Calculated properties

[r²SCAN] CaPbO3 (space group Pnma): volume per atom = 13.7 Å³/atom
[PBEsol] RbAc₂CuSeS₃ (space group Cmcm): volume per atom = 28.6 Å³/atom
[r2SCAN+rVV10] Rb2PbSnBr6 (space group Fm-3m): volume per atom = 39.3 Å³/atom
[HSE06] SiSeS (space group Ima2): volume per atom = 34.2 Å³/atom
[PBEsol] Y2IrH2 (space group I4/mmm): volume per atom = 14.5 Å³/atom
[BEEF-vdW] YbCuSb (space group P6₃/mmc): volume per atom = 23.3 Å³/atom
[r²SCAN] NaCd(NO₂)₃ (space group R3): volume per atom = 13.5 Å³/atom
[r²SCAN] cubic perovskite RbHgF3 (space group Pm-3m): volume per atom = 18.7 Å³/atom [experiment: volume = 17.86 Å³/atom (diffraction)]
[HSE06] Y2O2(CO3) (space group Cmcm): volume per atom = 12.1 Å³/atom
[HSE06] Cs₃BeI₅ (space group I4/mcm): volume per atom = 48.0 Å³/atom
[r²SCAN] Zr2SeS2 (space group C2/m): volume per atom = 21.3 Å³/atom
[r2SCAN+rVV10] Y₃MgN (space group Cmcm): volume per atom = 23.5 Å³/atom
[rev-vdW-DF2] silver tungsten sulfide (Ag₂WS₄) (space group I4̄2m): volume per atom = 24.2 Å³/atom
[r²SCAN] RbK₃Nb₃SbO₁₂ (space group Cm): volume per atom = 12.8 Å³/atom
[r2SCAN+rVV10] LuTaC₂ (space group R3̄m): volume per atom = 12.3 Å³/atom
[r²SCAN] Mg₃Ru₂Ge (space group Fd3̄m): volume per atom = 16.7 Å³/atom